tetragonal ErSF (space group P4/nmm) by PBEsol (remark: not the ground state) -> lattice parameter a 3.721 Å, c lattice constant 6.749 Å, crystal density 7.760 g/cc, avg. NN distance rNN 2.530 Å, minimum atomic pair distance r_min 2.403 Å; vs measured: a = 3.746, c = 6.813 Å (single crystal, 293 K, single-crystal X-ray diffraction), density 7.63 g/cm³ (tetragonal PbFCl type, X-ray density)
tetragonal AcKCl4 (space group P4/mmm) by r2SCAN -> lattice parameter a 4.995 Å, c lattice constant 7.385 Å
monoclinic SnSi6 (space group C2/m) by r2SCAN -> lattice parameter a 17.26 Å, unit-cell parameter b 3.955 Å, c lattice constant 9.704 Å
trigonal Zn3Cd3Se2Te4 (space group P3m1) by r2SCAN -> lattice parameter a 4.363 Å, c lattice constant 21.68 Å
chalcopyrite InAgSe2 (space group I-42d), substitutional As impurity at the In site, 1-in-8 replacement by r2SCAN -> lattice parameter a 6.156 Å, c lattice constant 11.86 Å, average of the 4 shortest interatomic distances from the doping site 2.607 Å, per-atom volume change ΔV/V0 0.008 %
tetragonal Pd3RuSc4 (space group P4/mmm), substitutional Ir impurity at the Ru site, 1-in-4 replacement by r2SCAN -> lattice parameter a 3.227 Å, c lattice constant 13.41 Å, average of the 8 shortest interatomic distances from the doping site 2.774 Å, per-atom volume change ΔV/V0 0.125 %
orthorhombic Al6Co5Pt (space group Cmmm) by PBEsol -> lattice parameter a 4.051 Å, unit-cell parameter b 12.15 Å, c lattice constant 5.754 Å, crystal density 7.639 g/cc, avg. NN distance rNN 2.441 Å, average distance from Co to its 8 nearest neighbors 2.473 Å
pyrite-type PdSe2, substitutional Cr impurity at the Pd site, 1-in-8 replacement by r2SCAN -> lattice parameter a 6.229 Å, average of the 6 shortest interatomic distances from the doping site 2.570 Å, per-atom volume change ΔV/V0 -0.363 %